DFT (PBEsol) predicts that hexagonal Sc₂LaSi₆ (No. 191) has an elastic constant C44 of 51.67 GPa, a Poisson's ratio (Hill average) of 0.352, a longitudinal speed of sound in a polycrystal of 5.662 km/s, a transverse speed of sound in a polycrystal of 2.705 km/s and an elastic Debye temperature of 345.7 K. DFT (r2SCAN) predicts that monoclinic Y₄AsP₂Se (No. 10) (-0.75% (001) biaxial strain) has a lattice constant a of 6.961 Å, a lattice constant b of 4.018 Å, a lattice constant c of 7.066 Å, a density of 5.082 g/cm³, a mean distance to the nearest neighbour of 2.825 Å and a shortest distance from Se to its first shell of neighbours of 2.916 Å. DFT (r2SCAN) gives Al2GeSe (I-42d) a static permittivity of 12.2. hybrid DFT (HSE06) gives trigonal CV₂ (No. 164) (under uniaxial strain of +3% in the [0001] direction) (remark: doubtful) a mean Fermi velocity of 2.581 10⁵ m/s. PBEsol+DMFT gives hexagonal Ti₄ZnSiC₂ (No. 187) a calculated band gap of 0.00 eV. DD-RSH-CAM predicts that rhombohedral Y₂CBr₂ (No. 166) ([11-20], [0001] shear strain component = +2.4%) has a calculated band gap of 1.87 eV. DFT (PBEsol) predicts that tetragonal Y₄SeO₃F₄ (No. 107) has a mean electron mass of 0.45 m_e. hybrid DFT (HSE06) predicts that tetragonal Mg₂ScIn (No. 123) has a volume of 22.1 Å³/atom. DFT (PBEsol) gives tetragonal CsRbAu₂H₆ (No. 119) a static permittivity of 9.5. hybrid DFT (HSE06) gives A15 Ti₃Pt (-1% (111) biaxial strain) a density of states within about 0.2 eV of the Fermi level of 0.861 states/eV per atom, an energy relative to the unstrained cell of 2.265 meV/atom and a mean in-plane stress, positive in tension of -2.299 GPa. r2SCAN+D3(BJ)-ATM predicts that trigonal Hf₃S₃Se₂Te (No. 156) (+2.25% (0001) biaxial strain) has a volume of 25.7 Å³/atom. As measured, unstrained CaF2 (Fm-3m) has a volume of 13.59 Å³/atom (diffraction). DFT (PBEsol) predicts that cubic CaF₂ (+1% (110) biaxial strain) has a volume of 13.4 Å³/atom. DFT (PBEsol) predicts that monoclinic La₂Hf₂O₇ (No. 12) has a shear modulus (Hill average) of 24.77 GPa, a Young's modulus (Hill average) of 69.03 GPa, a Poisson's ratio (Hill average) of 0.393, a longitudinal speed of sound in a polycrystal of 4.701 km/s and a transverse speed of sound in a polycrystal of 1.971 km/s. PBEsol+DMFT gives tetragonal VGe₂ (No. 139) a largest lasting moment of a d shell in the paramagnet of 0.227 μB, a largest instantaneous moment of a d shell of 1.901 μB and a mass enhancement of the quasiparticles of 1.252. SG4 predicts that orthorhombic La₂AgCu (No. 38) has a volume of 25.6 Å³/atom. optPBE-vdW predicts that Ir2NiAu2 (R-3m) has a volume of 15.4 Å³/atom. hybrid DFT (HSE06) predicts that CsRbPdCl4 (Pmmm) (remark: without LO-TO splitting) has a top optical phonon of 322 cm-1. DFT (r2SCAN) predicts that trigonal GaB₂P₃ (No. 156) has a calculated smallest direct gap of 1.514 eV. DFT (PBEsol) predicts that trigonal WTi₅C₄Si₂ (No. 156) has a volume of 11.7 Å³/atom. r2SCAN+SOC gives hexagonal TaNbC₂ (No. 187) a volume of 13.1 Å³/atom. hybrid DFT (HSE06) predicts that tetragonal Ir₂InCd (No. 123) has an energy of formation of -0.04 eV/atom. PBEsol+DMFT gives Nb3W (Pm-3n) a largest lasting moment of a d shell in the paramagnet of 0.120 μB, a largest instantaneous moment of a d shell of 1.729 μB and a mass enhancement of the quasiparticles of 1.075. rVV10 predicts that orthorhombic ZnBiBr (No. 63) has a volume of 32.3 Å³/atom. DFT (r2SCAN) predicts that Hf2Pt2GeSn (R3m) has a mean electron mass of 0.86 m_e. hybrid DFT (HSE06) predicts that tetragonal ZnCN₂ (No. 119) has a calculated smallest direct gap of 4.892 eV. MS-PBEl gives orthorhombic CuGaSTe (No. 24) a calculated smallest direct gap of 0.429 eV. DFT (PBEsol) gives orthorhombic KRbO₂ (No. 44) (remark: without LO-TO splitting) a top optical phonon of 845 cm-1. Experiment gives LiN3 (C2/m) a bulk modulus of 19.1 GPa (equation of state). PET-OMat-S (machine-learned potential) gives rhombohedral LiN₃ (No. 166) (remark: doubtful: the cell is unstable against strain in DFT) a bulk modulus of 33 GPa. DFT (PBEsol) predicts that BaSrPb4Te6 (C2/m) has a longitudinal speed of sound in a polycrystal of 3.079 km/s, a transverse speed of sound in a polycrystal of 1.696 km/s and an elastic Debye temperature of 171.4 K. DFT (PBEsol) gives orthorhombic KCaBr₃ (No. 63) (-2.25% (001) biaxial strain) a lowest optical phonon at the zone centre (negative if imaginary) of 41.06 cm⁻¹. hybrid DFT (HSE06) gives orthorhombic ZrGe₂C₃ (No. 44) (lattice parameters set to ZrSi₂C₃ values) a calculated band gap of 1.37 eV. DFT (PBEsol) predicts that hexagonal MgTa₂C (No. 194) has a phonon-limited resistivity at 300 K of 34.7 μΩ cm.